First-principles data

| Crystal | Space group | System | Functional | Remark | Computed band gap [eV] | observed |
|---|---|---|---|---|---|---|
| Cu2CdGeSe3Te | Cm | -0.5% uniaxial strain along [010] | hybrid DFT (HSE06) | - | 0.81 | - |
| famatinite In0.25Ga0.75As | - | - | PBE0 | - | 1.57 | In0.25Ga0.75As (alloy, F-43m): band gap 1.18 eV (film, strained on GaAs, optical measurement) |
| gallium antimonide GaSb | R-3m, #166 | ε = +2% along [0001], all other strain components zero | hybrid DFT (HSE06) | - | 0.41 | unstrained GaSb (zinc blende, F-43m): band gap 0.72 eV (300 K, optical absorption) |
| Ga4P2AsSb | P3m1, #156 | cell parameters taken from Al4P2AsSb | r2SCANh | - | 0.35 | - |
| magnesium silver indium selenide Mg2AgInSe4 | I-42m, #121 | at p = 4 GPa | DFT (PBEsol) | - | 1.28 | - |
| aluminum tantalum oxide AlTaO4 | Cmmm, #65 | - | DFT (r2SCAN) | - | 2.33 | - |
| scandium zirconium nitride ScZrN | P-6m2, #187 | biaxially strained by -0.75% in the (11-20) plane | HSEsol | - | 0.00 | - |
| ordered In0.2Al0.8P | Cm, #8 | - | r2SCAN+SOC | - | 1.85 | - |
| cobalt molybdenum nitride Co3MoN4 | Pmn21, #31 | - | r2SCAN+rVV10 | - | 0.00 | - |
| rubidium zinc scandium bromide RbZnScBr6 | P312, #149 | - | hybrid DFT (HSE06) | - | 4.24 | - |
| CaCN2 | R-3m, #166 | - | hybrid DFT (HSE06) | - | 4.83 | - |
| Cs2TaSI5 | I4mm, #107 | - | RS-DDH | - | 2.70 | - |
| AlHf4N4 | I4/m | - | DFT (r2SCAN) | - | 0.00 | - |
| LiNO2 | Imm2 | - | MS-B86bl | - | 2.62 | - |
| CsRbOsO2F4 | Cm | - | B1WC | - | 2.93 | - |
| manganese bismuth iodide Mn3BiI3 | Pm, #6 | cell parameters taken from Zn3BiI3 | HSE12s | doubtful | 0.62 | - |
| ordered Rb0.8K0.2H | R-3m, #166 | cell parameters taken from Cs4KH5 | r2SCAN+SOC | - | 3.38 | - |
| Sc2AlN3 | Immm | - | hybrid DFT (HSE06) | - | 1.57 | - |
| gold arsenide AuAs | I4/mmm, #139 | - | vdW-DF3-opt2 | - | 0.00 | - |
| intermetallic Rh2Zr3Cd | Fmmm, #69 | - | hybrid DFT (HSE06) | - | 0.00 | - |
| intermetallic KNaSrSn | F-43m, #216 | cell parameters taken from KNaCaSn | DFT (r2SCAN) | - | 1.27 | - |
| nickel zirconium fluoride NiZrF6 | R-3, #148 | - | PBEsol+DMFT | - | 6.28 | - |
| magnesium lutetium oxide MgLu2O4 | Imma, #74 | - | DFT (r2SCAN) | - | 4.11 | - |
| scandium gold oxide Sc2AuO2 | I4/mmm, #139 | - | hybrid DFT (HSE06) | - | 0.00 | - |